Computed values

| Compound | Symmetry | System | Theory | Remark | Average volume per atom [Å^3/atom] | experimental value |
|---|---|---|---|---|---|---|
| Co$_6$NbGe$_4$Si$_2$ | P-6m2 | - | PET-OMat-S (machine-learned potential) | - | 12.7 | - |
| InNiZr$_2$Li | Cmmm | +1% biaxial strain in the (001) plane | LDA | - | 17.5 | - |
| Zn$_3$CaO$_4$ | Amm2 | -2% biaxial strain in the (010) plane | rigid-ion Morse (force field) | - | 13.5 | - |
| Sn$_3$Si$_7$ | Imm2 | - | GFN1-xTB (tight binding) | - | 24.6 | - |
| AlB$_3$N$_3$As | P3m1 | at 2 GPa | r2SCAN+D3(BJ) | - | 10.6 | - |
| Al$_3$BP$_3$Sb | P3m1 | - | PET-OMat-S (machine-learned potential) | - | 20.3 | - |
| carobbiite (potassium fluoride) | - | +1.5% uniaxial strain along [111] | CHGNet 0.3.0 (machine-learned potential) | - | 20.6 | unstrained KF (Fm-3m): volume = 19.11 Å³/atom (diffraction) |
| Cd$_2$Cu$_2$N | P4/mmm | at 3 GPa | AM05 | - | 14.4 | - |
| wurtzite gallium nitride | P6$_3$mc | - | LDA | - | 11.1 | volume = 11.52 Å³/atom (diffraction) |
| orthorhombic barium titanate | - | - | AM05 | - | 12.8 | volume = 12.87 Å³/atom (diffraction) |
| GaIn$_5$P$_6$ | P3m1 | - | LDA | - | 24.1 | - |
| AlIn$_3$P$_4$ | P-43m | -2.4% biaxial strain in the (001) plane | SevenNet-0 (machine-learned potential) | - | 24.3 | - |
| Sn$_3$GeSi$_2$N$_8$ | C2 | -0.8% uniaxial strain along [010] | PBE | - | 12.7 | - |
| MoW | Cmmm | +1% biaxial strain in the (010) plane | r²SCAN | - | 16.0 | - |
| Cu$_5$Ca | P6/mmm | - | SCAN | - | 14.5 | - |
| AlIn$_2$NSb$_2$ | P3m1 | at 2 GPa | PET-OMat-S (machine-learned potential) | - | 25.7 | - |
| Rb2NiTe2 | Immm | +1% uniaxial strain along [010] | r2SCAN+rVV10 | - | 33.2 | - |
| Hf3Cr3C4 | P3m1 | - | PBEsol | - | 12.1 | - |
| TiZr$_2$Ba$_3$O$_9$ | P4/mmm | - | r²SCAN | - | 14.2 | - |
| Si$_4$C$_3$Ge | Pmm2 | at 8 GPa | GFN1-xTB (tight binding) | - | 13.6 | - |
| ZnCd$_4$MgTe$_6$ | Cm | +0.5% biaxial strain in the (001) plane | r²SCAN | - | 34.0 | - |
| Ge$_2$SbGaTe$_5$ | P3m1 | - | PBE+rVV10L | - | 28.3 | - |
| VSnS4 | Cmmm | - | PET-OMat-S (machine-learned potential) | - | 21.0 | - |
| CuAu I | - | at 4.5 GPa | PBE | - | 14.6 | CuAu (P4/mmm) at ambient pressure: volume = 14.39 Å³/atom (diffraction) |
| Zr$_2$Ba$_3$S$_7$ | I4/mmm | - | SevenNet-0 (machine-learned potential) | - | 27.4 | volume = 26.55 Å³/atom (295 K, diffraction) |
| Co4NiSi10 | Immm | - | PBEsol | - | 12.6 | - |
| Ti$_2$WHfO$_8$ | Pm | +0.5% biaxial strain in the (001) plane | PBEsol | - | 11.1 | - |
| GeSi$_2$O$_6$ | C222 | - | PBE+D3(BJ) | - | 14.6 | - |
| PbSnGe$_2$Si$_{16}$ | Pm | +4.5% biaxial strain in the (001) plane | GFN1-xTB (tight binding) | - | 25.1 | - |
| In$_2$ZnAg$_2$S$_5$ | P3m1 | - | PBE+D3(BJ) | - | 24.3 | - |
| Ga2Al2SbPAs2 | Aem2 | - | WC | - | 23.7 | - |
| Sn$_3$Sb | Pmmm | - | PET-OMat-S (machine-learned potential) | doubtful | 29.5 | - |